MgPbMo2O8 in I-4 by PBEsol -> volume 12.8 Å³ per atom
orthorhombic Cs$_2$PbTe$_2$ in Ibam, #72, (001) biaxial strain, ε = +1.2% by GW (G0W0 from r2SCAN) -> calculated band gap 2.59 eV
monoclinic Ag$_4$Au$_5$Mn in P2/m, #10 by PET-OMat-S (machine-learned potential) (remark: not the ground state) -> shear modulus (Hill average) 23.06 GPa, Young's modulus (Hill average) 64.55 GPa, Poisson's ratio (Hill average) 0.400, longitudinal speed of sound in a polycrystal 3.155 km/s, transverse speed of sound in a polycrystal 1.289 km/s, elastic Debye temperature 167.0 K
orthorhombic Zn$_5$Ir$_6$Al in Immm, #71, under uniaxial strain of +2% in the [100] direction by HSE06 -> density of states within about 0.4 eV of the Fermi level 0.373 states/eV per atom, energy relative to the unstrained cell 5.015 meV/atom, uniaxial stress, positive in tension 5.952 GPa
tetragonal Hf$_2$Ge in I4/mcm, #140, under uniaxial strain of -3% in the [110] direction by r2SCAN (remark: doubtful) -> density of states within about 0.2 eV of the Fermi level 0.362 states/eV per atom
cubic NiZn in Pm$\bar{3}$m, #221, cell parameters taken from NiNb by r2SCAN -> mean distance to the nearest neighbour 2.651 Å, mean distance from the Zn site to its 8 nearest neighbours 2.651 Å
rhombohedral InTlBr$_6$ in R$\bar{3}$, #148 by r2SCAN -> bulk modulus 23 GPa
Hg7STe6 in I-4m2 by PET-OMat-S (machine-learned potential) -> energy of formation -0.14 eV per atom
tetragonal NiCuAl$_2$ in P4/mmm, #123, (001) biaxial strain, ε = +2% by LDA -> volume 12.1 Å³ per atom
monoclinic CoNi$_4$Si$_{10}$ in C2/m, #12, under uniaxial strain of -1% in the [001] direction by r2SCAN -> density of states within about 0.4 eV of the Fermi level 0.197 states/eV per atom, energy relative to the unstrained cell 1.275 meV/atom, uniaxial stress, positive in tension -3.130 GPa
tetragonal Pt$_6$PbAl in P4/mmm, #123 by r2SCAN-L -> volume 16.4 Å³ per atom
Ir8Ni in I4/mmm by SevenNet-l3i5 (machine-learned potential) -> shear modulus (Hill average) 115.1 GPa, Young's modulus (Hill average) 309.2 GPa, elastic constant C11 523.6 GPa, elastic constant C12 188.7 GPa, elastic constant C13 277.0 GPa, elastic constant C33 426.0 GPa
thoreaulite (Ta$_2$SnO$_6$), at 5 gigapascals by HSE06 -> volume 12.5 Å³ per atom [lab value: Ta2SnO6 (Cc) at ambient pressure: volume = 12.85 Å³/atom (diffraction)]
monoclinic InAl$_7$As$_7$P in Cm, #8 by GFN1-xTB (tight binding) -> volume 22.1 Å³ per atom
tetragonal YZnAsO in P4/nmm, #129 by PBEsol -> energy of formation -1.88 eV per atom
triclinic C$_7$H$_6$ClNO$_4$S in P$\bar{1}$, #2, uniaxial [001] strain of -1.5%, laterally clamped by rVV10 -> mean distance to the nearest neighbour 1.248 Å, shortest distance from H to its first shell of neighbours 1.087 Å, longest distance from H to its first shell of neighbours 1.099 Å
tetragonal Pt$_8$Cu in I4/mmm, #139 by PET-OMat-S (machine-learned potential) -> elastic constant C44 78.98 GPa, Poisson's ratio (Hill average) 0.385, longitudinal speed of sound in a polycrystal 3.934 km/s, transverse speed of sound in a polycrystal 1.702 km/s, elastic Debye temperature 230.9 K
monoclinic C$_6$H$_6$N$_2$OS$_2$ in P2$_1$, #4, at 1 gigapascals by SevenNet-0+D3(BJ) (machine-learned potential) (remark: doubtful: it relaxed to a cell whose proportions differ from the given one's by over 8%) -> volume 9.8 Å³ per atom [lab value: C6H6N2OS2 (P21) at ambient pressure: volume = 11.79 Å³/atom (203 K, diffraction)]
tetragonal ErAgS$_2$ in I4$_1$md, #109 by PBEsol -> density of states within about 0.2 eV of the Fermi level 1.632 states/eV per atom, spin polarisation near the Fermi level -92.84 %, largest spin moment on one atom 2.613 μB
Zr$_2$GeC MAX phase, (0001) biaxial strain, ε = +2.25% by r2SCAN -> volume 17.0 Å³ per atom
MgPbHg6Se8 in Pm, on the lattice of CdPbHg6Se8 by r2SCAN -> calculated smallest direct gap 0.755 eV
BiCl3 in Pmmn by HSE06+D3 -> onset of strong absorption (10 per μm) 4.709 eV, reflectance at 589 nm 12.41 %, refractive index at 589 nm 2.088, extinction coefficient at 589 nm 0.000, refractive index at 193 nm 2.429, extinction coefficient at 193 nm 1.882
CdNbF6 in Fm-3m by MS2 (remark: doubtful: the average over energy may be far from the value at the Fermi level itself, and can even change the other way) -> density of states within about 0.2 eV of the Fermi level 1.961 states/eV per atom
Ce2HfN2S2 in I4/mmm by MACE-MPA-0 (machine-learned potential) -> bulk modulus 100 GPa